DFT results

We ran rev-vdW-DF2 on Ta4Rh3Au (I4/mmm) and found that its DOS within ~0.4 eV of EF is 0.748 states/eV per atom. When HfFe2Pd9 (P-3m1) is calculated with r²SCAN (remark: not the ground state), the DOS within ~0.4 eV of EF is 0.619 states/eV per atom, the spin polarization around the Fermi energy is -30.90 %, the frequency of the highest optical mode at Γ in the computed cell is 229.0 cm⁻¹, the max. atomic spin moment ms is 3.666 Bohr magnetons and the excess enthalpy over a mechanical mixture of Pm-3m FePd3 and Pm-3m HfPd3 is 9.649 meV/atom. When Nb2S (P4/nmm) is calculated with OFR2, the DOS within ~0.4 eV of EF is 0.580 states/eV per atom. We ran HSE06+D3(BJ) on Nb3MoS8 (R3m) (+1.5% biaxial strain in the (0001) plane) and found that its DOS within ~0.4 eV of EF is 0.453 states/eV per atom, its strain energy is 7.052 meV/atom and its direction-averaged in-plane stress σip (positive for tension) is 4.110 GPa. We ran LDA on Y4RuCo (I422) and found that its DOS within ~0.4 eV of EF is 1.036 states/eV per atom. When Ta2CrCo3 (R-3m) is calculated with vdW-DF2, the DOS within ~0.4 eV of EF is 1.444 states/eV per atom. When NbPd2 (C2/m) is calculated with r²SCAN, the DOS within ~0.4 eV of EF is 0.604 states/eV per atom. When LaMnSi3 (Fmm2) is calculated with HSE06, the DOS within ~0.4 eV of EF is 0.415 states/eV per atom. We ran AM05 on θ-MnN (I4/mmm) (-1.5% uniaxial strain along [110]) and found that its DOS within ~0.4 eV of EF is 0.463 states/eV per atom and its max. atomic spin moment ms is 3.123 Bohr magnetons. Experiment gives unstrained MnN (theta-MnN, tetragonally distorted NaCl type, I4/mmm) an ordered moment of 3.3 μB (for Mn, 300 K, neutron powder diffraction). When LaYRh2 (Pm) is calculated with N12, the DOS within ~0.4 eV of EF is 0.516 states/eV per atom and the excess enthalpy over a mechanical mixture of Cmcm LaRh and Cmcm YRh is 5.840 meV/atom. When NiRhCu8 (P2/m) is calculated with HSE06, the DOS within ~0.4 eV of EF is 0.321 states/eV per atom, the Voigt–Reuss–Hill shear modulus is 58.05 GPa, the VRH Young's modulus is 154.2 GPa, the frequency of the highest optical mode at Γ in the computed cell is 252.6 cm⁻¹, the Poisson's ratio (Voigt–Reuss–Hill average) is 0.328 and the polycrystalline longitudinal elastic wave velocity vl is 4.944 km s⁻¹. We ran HSE06 on W3NbGeSi7 (P4mm) and found that its DOS within ~0.4 eV of EF is 0.152 states/eV per atom.